Calculated properties

- LaNbS4 (I-4m2), at 3 GPa: DFT-PBE near-Fermi-level density of states (DOS, window half-width ≈ 0.2 eV) 0.138 states/eV per atom
- ZrW₂C₃ (P3̄m1, No. 164): DFT-PBEsol volume 10.9 Å³/atom
- SiGeO4 (P21): DFT-PBE lattice parameter a 5.046 Å, lattice constant b 8.530 Å, lattice parameter c 5.154 Å, theoretical density 2.827 g/cm³, lattice parameter β (conventional cell) 119.3 °
- CsV2P2 (I4/mmm): MS2 (remark: doubtful: it includes the strain energy of another functional's geometry) ΔH_f -0.51 eV/atom
- TiHfO₄ (Pc, No. 7): DFT-PBE lattice parameter a 4.976 Å, lattice constant b 4.984 Å, lattice parameter c 5.367 Å, theoretical density 7.292 g/cm³, average nearest-neighbor distance ⟨d_NN⟩ 1.924 Å, lattice parameter β (conventional cell) 96.62 ° [experimental value: TiHfO4 (Pbcn): density 7.21 g/cm³]
- WSnO₅ (Cm, No. 8): DFT (r2SCAN) lattice parameter a 12.54 Å, lattice constant b 7.162 Å, lattice parameter c 7.138 Å, theoretical density 7.103 g/cm³, average nearest-neighbor distance ⟨d_NN⟩ 1.909 Å, lattice parameter β (conventional cell) 123.2 °
- In₂AsSb (P4̄m2, No. 115): PET-MAD-S 1.6 (machine-learned potential) lowest zone-center optical phonon frequency (negative if imaginary) 41.43 cm-1
- K2CuAs (Cmcm), at 3 GPa: optB88-vdW calculated band gap E_g 1.24 eV
- NbTa₃Se₁₀ (Pmm2, No. 25): SevenNet-0 (machine-learned potential) volume 26.7 Å³/atom
- PbLa₂GeO₆ (P4/mmm, No. 123): DFT (LDA) near-Fermi-level density of states (DOS, window half-width ≈ 0.2 eV) 0.565 states/eV per atom
- Ag₂SrSi₂ (I4/mmm, No. 139), 4 GPa: DFT-PBE near-Fermi-level density of states (DOS, window half-width ≈ 0.2 eV) 0.284 states/eV per atom
- Al₃GaAs₄ (Cm, No. 8), 46% unlike-species pairs, Cm ordering: GFN1-xTB (tight binding) energy per atom referenced to the Cm-ordered phase with 42% unlike pairs -1.146 meV atom⁻¹
- SnHfTe₄ (Imma, No. 74): MACE-MPA-0 (machine-learned potential) ΔH_f -0.50 eV/atom
- AsSbI₆, 2D form: hybrid DFT (HSE06) electron affinity 3.77 eV
- Al₂TiLa₃O₉ (P4/mmm, No. 123), ε_biax = +2% in the (001) plane: DFT-PBEsol lattice parameter a 3.907 Å, lattice parameter c 11.31 Å, theoretical density 6.373 g/cm³, average nearest-neighbor distance ⟨d_NN⟩ 2.063 Å, minimum first-shell distance around Al 1.838 Å, longest Al–neighbour distance in the first coordination sphere 1.953 Å
- NiAsS (Immm, No. 71): PET-OMat-S (machine-learned potential) ΔH_f -0.05 eV/atom
- CoPtNi2Si4 (Pm), +2.4% biaxial strain in the (001) plane, other dimensions held: DFT (r2SCAN) average nearest-neighbor distance ⟨d_NN⟩ 2.322 Å, minimum first-shell distance around Co 2.311 Å, longest Co–neighbour distance in the first coordination sphere 2.840 Å
- NiPdCoFe (Pmmm, No. 47), sheared by +2.4% between the [001] and [100] axes: DFT-PBEsol near-Fermi-level density of states (DOS, window half-width ≈ 0.2 eV) 0.728 states/eV per atom, spin polarisation near the Fermi level -61.28 %, highest spin moment of any atom 2.848 μ_B, E_strain 2.832 meV atom⁻¹, τ_shear 3.261 GPa
- ScLiAg₂Cl₆ (Fm3̄m, No. 225): DFT-PBEsol hole effective mass (harmonic mean over directions) 1.370 m₀
- Ge₂C₃ (R3̄m, No. 166), 4.5 GPa: DFT (LDA) near-Fermi-level density of states (DOS, window half-width ≈ 0.2 eV) 0.167 states/eV per atom
- BaSrZr2O6 (P4/mmm), -0.75% biaxial strain in the (001) plane: DFT-PBE lattice parameter a 4.174 Å, lattice parameter c 8.443 Å, theoretical density 5.684 g/cm³, average nearest-neighbor distance ⟨d_NN⟩ 2.261 Å, minimum first-shell distance around Sr 2.926 Å, longest Sr–neighbour distance in the first coordination sphere 2.951 Å
- t-ZrO₂: DFT (LDA) volume 10.8 Å³/atom [experimental value: volume 11.16 Å³/atom (diffraction)]
- As, sheet: DFT (r2SCAN) VBM depth below vacuum 5.71 eV
- Hf₂PbBaO₆ (Pmm2, No. 25): MS2 calculated direct band gap 3.846 eV
- ErFe3B4O12 (R32): PBE+U lattice parameter a 9.609 Å, lattice parameter c 7.640 Å [experimental value: a = 9.566, c = 7.591 Å (296 K, diffraction)]
- GePb₃C₆ (R3m, No. 160): DFT (LDA) volume 13.6 Å³/atom
- perovskite-type RbNbO3 (Amm2): DFT-PBEsol volume 13.4 Å³/atom [experimental value: volume 13.63 Å³/atom (300 K, diffraction)]
- Al₂GaP₃ (P3m1, No. 156): DFT-PBEsol lattice parameter a 3.861 Å, lattice parameter c 9.456 Å, theoretical density 2.946 g/cm³, average nearest-neighbor distance ⟨d_NN⟩ 2.363 Å, minimum first-shell distance around P 2.359 Å, longest P–neighbour distance in the first coordination sphere 2.371 Å
- InV₂Nb (Ama2, No. 40): DFT-PBE lattice parameter a 5.072 Å, lattice constant b 6.863 Å, lattice parameter c 7.685 Å, theoretical density 7.686 g/cm³, average nearest-neighbor distance ⟨d_NN⟩ 2.625 Å, minimum first-shell distance around Nb 2.587 Å
- TaBiPb₂O₆ (Amm2, No. 38), sheared by +1.12% between the [001] and [100] axes: rSCAN electron band mass 0.55 m₀
- Zn₅CdSTe₅ (P3m1, No. 156): DFT-PBEsol (remark: doubtful: the gap is so narrow that the bands may be inverted) hole effective mass (harmonic mean over directions) 0.232 m₀
- MoWSi₂C₄ (P3m1, No. 156), 20% unlike-species pairs, P3m1 ordering: DFT (r2SCAN) near-Fermi-level density of states (DOS, window half-width ≈ 0.4 eV) 0.367 states/eV per atom